DFT results

compound	space group	case	theory	remark	result	experiment
fergusonite yttrium vanadate	-	-	LDA+U	-	theoretical largest E$_g$ near the Fermi energy 3.005 eV; theoretical energy of the lowest unoccupied state relative to the highest occupied state 3.005 eV	YVO4 (I41/amd): optical gap = 3.7 eV (powder, 295 K, inflection point of the photoluminescence excitation edge)
LiAgPb$_2$Cl$_6$	R3	substitutional Br impurity at the Cl site (BrCl) (site 2 of 2), 1/18 substitution	HSE06	-	theoretical largest E$_g$ near the Fermi energy 4.530 eV; theoretical energy of the lowest unoccupied state relative to the highest occupied state 4.530 eV	-
Rb$_4$SeTe	R$\bar{3}$m	-	GW (G₀W₀@r2SCAN)	-	theoretical largest E$_g$ near the Fermi energy 3.176 eV; theoretical energy of the lowest unoccupied state relative to the highest occupied state 3.176 eV	-
defect chalcopyrite zinc selenogallate	-	substitutional In impurity at the Zn site (InZn), 1/5 substitution	r2SCAN-L	-	theoretical largest E$_g$ near the Fermi energy 1.583 eV; theoretical energy of the lowest unoccupied state relative to the highest occupied state 0.000 eV	undoped ZnGa2Se4 (defect chalcopyrite, I-4): band gap = 2.2 eV (298 K, approximate)
β-boric oxide	Cmc2$_1$	-	r²SCAN	-	theoretical largest E$_g$ near the Fermi energy 9.358 eV; theoretical energy of the lowest unoccupied state relative to the highest occupied state 9.358 eV	B2O3 (amorphous): optical gap = 7.2 eV (UV absorption edge)
dicalcium stannate	Pbam	-	HISS	-	theoretical largest E$_g$ near the Fermi energy 5.505 eV; theoretical energy of the lowest unoccupied state relative to the highest occupied state 5.505 eV	band gap = 5.05 eV
CsBi2Br7	P-1	Pb substituting for Bi (site 2 of 2), 1 in 8	r²SCAN	-	theoretical largest E$_g$ near the Fermi energy 2.698 eV; theoretical energy of the lowest unoccupied state relative to the highest occupied state 0.271 eV	-
ScAl$_2$B$_3$N$_6$	Cm	neutral interstitial B ($\mathrm{B_{i}}$), 36 atoms/cell	optB86b-vdW	-	theoretical largest E$_g$ near the Fermi energy 0.832 eV; theoretical energy of the lowest unoccupied state relative to the highest occupied state 0.000 eV	-
Ga2AlAs3	I-4m2	neutral As-on-Ga antisite, 30-atom cell	PBEsol	-	theoretical largest E$_g$ near the Fermi energy 0.494 eV; theoretical energy of the lowest unoccupied state relative to the highest occupied state 0.494 eV	-
AgCrTiS$_4$	P2/m	neutral interstitial Cr ($\mathrm{Cr_{i}}$), 28 atoms/cell	N12-SX	doubtful	theoretical largest E$_g$ near the Fermi energy 0.358 eV	-
Tl$_2$SeBr$_6$	I4/m	neutral vacancy on the Tl sublattice (VTl), 36 atoms/cell	AM05	-	theoretical largest E$_g$ near the Fermi energy 1.702 eV; theoretical energy of the lowest unoccupied state relative to the highest occupied state 0.000 eV	-
KBPO$_4$F	Cc	neutral vacancy on the F sublattice (VF), 48 atoms/cell	PBEsol+D3(BJ)	-	theoretical largest E$_g$ near the Fermi energy 3.489 eV; theoretical energy of the lowest unoccupied state relative to the highest occupied state 1.665 eV	-
rubidium nickel tribromide	P6$_3$/mmc	-	DD-PBE0	not the ground state	theoretical largest E$_g$ near the Fermi energy 3.758 eV; theoretical energy of the lowest unoccupied state relative to the highest occupied state 3.758 eV; max. atomic spin moment m$_s$ 1.592 μB	-
Bi$_3$Sb$_3$S$_4$Te$_5$	P1	-	BEEF-vdW	-	theoretical largest E$_g$ near the Fermi energy 0.538 eV; theoretical energy of the lowest unoccupied state relative to the highest occupied state 0.538 eV	-
scheelite-type zirconium orthosilicate	-	-	HSE06	-	theoretical largest E$_g$ near the Fermi energy 5.977 eV; theoretical energy of the lowest unoccupied state relative to the highest occupied state 5.977 eV	ZrSiO4 (I41/amd): band gap = 7.1 eV (estimate from synchrotron-excited luminescence spectra)
In4Ga3AlP8	Pm	-	DD-RSH-CAM	-	theoretical largest E$_g$ near the Fermi energy 1.831 eV; theoretical energy of the lowest unoccupied state relative to the highest occupied state 1.831 eV	-